We ran PBEsol on Ge<sub>2</sub>Si<sub>4</sub>V<sub>2</sub>W (space group C222) and found that its lowest optical phonon frequency at Γ (imaginary shown as negative) is 144.3 1/cm, its λ is 0.244 and its electron MFP at room temperature is 7.628 nm. We ran r²SCAN on BiI<sub>6</sub>Li<sub>2</sub>Na (space group R3) ((0001) plane strained biaxially by -1.5%) (remark: without LO-TO splitting) and found that its top zone-centre optical mode is 210 1/cm. We ran r²SCAN on NiPt<sub>2</sub>V (space group P4/mmm) and found that its magnetic moment is 0.28 μB/atom. When tetragonal SiS2 (space group I-42d) is calculated with PET-MAD-S 1.6 (machine-learned potential), the average volume per atom is 22.4 Å³/atom. As measured, it has a volume of 21.34 Å³/atom (diffraction). When Ti5Rh (space group P4/mmm) is calculated with PBEsol (remark: without LO-TO splitting), the top zone-centre optical mode is 305 1/cm. We ran MACE-MPA-0 (machine-learned potential) on MgNSc<sub>2</sub> (space group R-3m) and found that its bulk elastic modulus is 68 GPa. When AgCu2Al (space group P-6m2) is calculated with r²SCAN, the average volume per atom is 13.9 Å³/atom. When Ti2CuAg3 (space group P-6m2) (+0.75% biaxial strain in the (11-20) plane) is calculated with SevenNet-l3i5 (machine-learned potential), the lowest optical phonon frequency at Γ (imaginary shown as negative) is -45.44 1/cm. When SnPt2S4Se2 (space group P3m1) (-3% uniaxial strain along [1-100]) is calculated with rVV10, the lowest optical phonon frequency at Γ (imaginary shown as negative) is 23.19 1/cm. When ZrTiNi2Ge4 (space group P4mm) (at 15 GPa) is calculated with PBEsol (remark: without LO-TO splitting), the top zone-centre optical mode is 318 1/cm. When As2OSeS (space group P1) (-1.6% biaxial strain in the (010) plane) is calculated with rVV10, the lowest optical phonon frequency at Γ (imaginary shown as negative) is 46.43 1/cm. When InMgNiSc<sub>2</sub> (space group Cmcm) is calculated with r²SCAN+rVV10, the DOS near E<sub>F</sub> (about ±0.4 eV) is 0.490 states/eV per atom. When AlIn<sub>3</sub>N<sub>3</sub>Sb (space group Cm) is calculated with r²SCAN, the lowest optical phonon frequency at Γ (imaginary shown as negative) is 76.66 1/cm. We ran PBEsol on MoCo (space group P4/mmm) (on the lattice of MoIr) and found that its DOS near E<sub>F</sub> (about ±0.2 eV) is 0.828 states/eV per atom, its Fermi-surface average of v<sub>F</sub> is 4.343 10⁵ m/s and its max. atomic spin moment m<sub>s</sub> is 0.000 μB. When GaIrMgTi (space group F-43m) is calculated with PBEsol, the bulk elastic modulus is 162 GPa. When GeRu (space group P6/mmm) (at the lattice parameters of FeGe) is calculated with HISS, the magnetic moment is 0.56 μB/atom.